{"compound": "(110) TiO2 surface", "space_group": "I-42d", "system": "against: Si", "method": "HSE06, with the vacuum from r2SCAN+rVV10", "E_vac − E_VBM (HSE06) [eV]": 7.94, "EA (HSE06) [eV]": 2.89, "observed": "TiO2 (P42/mnm): ionisation energy 8.2 eV ((110) face); TiO2 (phase not stated): electron affinity 4.8 eV (single crystal, (110) face, derived from measured work function minus bulk Fermi level depth, UPS and conductivity)"}
{"compound": "(001) Al2ZnTe4 surface", "space_group": "I-42m", "method": "HSE06, with the vacuum from r2SCAN+rVV10", "E_vac − E_VBM (HSE06) [eV]": 5.39, "electron affinity χ of the lowest-energy surface calculated with HSE06 [eV]": 3.32}
{"compound": "SiPS", "space_group": "Pnna", "system": "(001) surface, against: water", "method": "HSE06, with the vacuum from r2SCAN+rVV10", "E_vac − E_VBM (HSE06) [eV]": 6.24, "EA (HSE06) [eV]": 3.56}
{"compound": "(001) Th2COF2 surface", "space_group": "P-4m2", "method": "HSE06, with the vacuum from r2SCAN+rVV10", "E_vac − E_VBM (HSE06) [eV]": 4.09, "EA (HSE06) [eV]": 1.67}
{"compound": "YInF6", "space_group": "P-6", "system": "(10-10) surface, against: GaAs", "method": "HSE06, with the vacuum from r2SCAN+rVV10", "E_vac − E_VBM (HSE06) [eV]": 11.07, "EA (HSE06) [eV]": 3.91}
{"compound": "ZnGa2ZrN4", "space_group": "R3m", "system": "(11-20) surface", "method": "HSE06, with the vacuum from r2SCAN", "E_vac − E_VBM (HSE06) [eV]": 5.39, "EA (HSE06) [eV]": 2.47}
{"compound": "(001) ottemannite Sn2S3 surface", "method": "HSE06, with the vacuum from r2SCAN+rVV10", "E_vac − E_VBM (HSE06) [eV]": 5.37, "electron affinity χ of the lowest-energy surface calculated with HSE06 [eV]": 4.34, "observed": "Sn2S3 (Pnma): ionisation energy 4.66 eV (single crystal, 300 K, XPS), electron affinity 3.56 eV (single crystal, 300 K, XPS and IPES)"}
{"compound": "chalcopyrite ZnSiP2", "space_group": "I-42d", "system": "(110) surface", "method": "HSE06, with the vacuum from r2SCAN+rVV10", "E_vac − E_VBM (HSE06) [eV]": 5.89, "EA (HSE06) [eV]": 3.92}
{"compound": "(001) SnLi4S4 surface", "space_group": "I222", "method": "HSE06, with the vacuum from r2SCAN+rVV10", "E_vac − E_VBM (HSE06) [eV]": 5.08, "EA (HSE06) [eV]": 2.39}
{"compound": "(111) CsCl-type TlBr surface", "space_group": "Pm-3m", "method": "HSE06, with the vacuum from r2SCAN+rVV10", "E_vac − E_VBM (HSE06) [eV]": 5.80, "electron affinity χ of the lowest-energy surface calculated with HSE06 [eV]": 3.34}
{"compound": "(211) AlAcO3 surface", "space_group": "Pm-3m", "system": "against: InP", "method": "HSE06, with the vacuum from r2SCAN", "E_vac − E_VBM (HSE06) [eV]": 7.06, "EA (HSE06) [eV]": 1.48}
{"compound": "(100) Zn3SbI3 surface", "space_group": "Amm2", "method": "HSE06, with the vacuum from r2SCAN+rVV10", "E_vac − E_VBM (HSE06) [eV]": 5.31, "EA (HSE06) [eV]": 3.46}
{"compound": "(11-20) GaZnON surface", "space_group": "P3m1", "method": "HSE06, with the vacuum from r2SCAN", "E_vac − E_VBM (HSE06) [eV]": 6.61, "EA (HSE06) [eV]": 3.97}
{"compound": "(111) half-Heusler IrTiAs surface", "method": "HSE06, with the vacuum from r2SCAN+rVV10", "E_vac − E_VBM (HSE06) [eV]": 4.89, "EA (HSE06) [eV]": 3.27}
{"compound": "(0001) PbGeO3 surface", "space_group": "R-3", "method": "HSE06, with the vacuum from r2SCAN+rVV10", "E_vac − E_VBM (HSE06) [eV]": 5.13, "electron affinity χ of the lowest-energy surface calculated with HSE06 [eV]": 1.34}
{"compound": "(010) SiNI surface", "space_group": "Pca21", "method": "HSE06, with the vacuum from r2SCAN+rVV10", "E_vac − E_VBM (HSE06) [eV]": 5.65, "EA (HSE06) [eV]": 2.10}